Simulation summary

| compound | space group | functional | result | measured |
|---|---|---|---|---|
| HfNa<sub>2</sub>Se<sub>3</sub> | C2/m, No. 12 | HSE06 | atomic volume 23.9 Å³/atom | - |
| alpha-ruthenium tetraphosphide | P2<sub>1</sub>/c, No. 14 | r²SCAN | density 4.56 g cm⁻³; signed distance to the hull of all other phases (positive above) 359 meV atom⁻¹; atomisation energy per atom 4.14 eV per atom; electronic DOS g(E<sub>F</sub>) 0.36 per eV per atom | density 4.86 g/cm³ (r (CdP4 type), 298 K, X-ray density) |
| Dy2CBr2 | P-3m1 | PBE | atomic volume 26.5 Å³/atom | - |
| SnMnO<sub>4</sub> | P2<sub>1</sub>/c, No. 14 | derived from a Pourbaix diagram (r²SCAN+U, with tabulated energies of ions and oxides) | maximum Pourbaix decomposition energy per Mn atom at pH 0 from 1.23 to 1.8 V 0.94 eV | - |
| CrO<sub>2</sub> (chromium dioxide) | C2/m, No. 12 | r²SCAN | magnetic moment 0.67 μB/atom | CrO2 (P42/mnm): saturation moment per atom 0.677 μB (extrapolated to 0 K) |
| Na<sub>3</sub>Nb<sub>3</sub>O<sub>12</sub>B<sub>2</sub> | Cm, No. 8 | r²SCAN | theoretical VBM–CBM gap 3.39 eV | - |
| Cr3ReB2 | Pmc21 | r²SCAN | E<sub>form</sub> -0.26 eV per atom | - |
| LuKSe<sub>2</sub> | Fd-3m, No. 227 | r²SCAN | density 5.62 g cm⁻³; signed distance to the hull of all other phases (positive above) 46 meV atom⁻¹; atomisation energy per atom 4.50 eV per atom | - |
| Nd<sub>2</sub>O<sub>2</sub>S (neodymium oxysulfide) | P-3m1, No. 164 | r²SCAN | atomic volume 18.7 Å³/atom | volume 18.31 Å³/atom (diffraction) |
| PdBa<sub>3</sub>Br<sub>4</sub> | I4/mcm, No. 140 | HSE06 | theoretical smallest valence-to-conduction band separation at the same k-point 1.33 eV | - |
| VNbTl<sub>2</sub>Br<sub>6</sub> | P2<sub>1</sub>/m, No. 11 | r²SCAN+U+rVV10 | E<sub>form</sub> -0.97 eV per atom | - |
| TiBr<sub>3</sub> (titanium tribromide) | Cmcm, No. 63 | r²SCAN+U+rVV10 | E<sub>form</sub> -1.39 eV per atom | TiBr3 (phase not stated): formation enthalpy -132 kcal/mol (298 K) |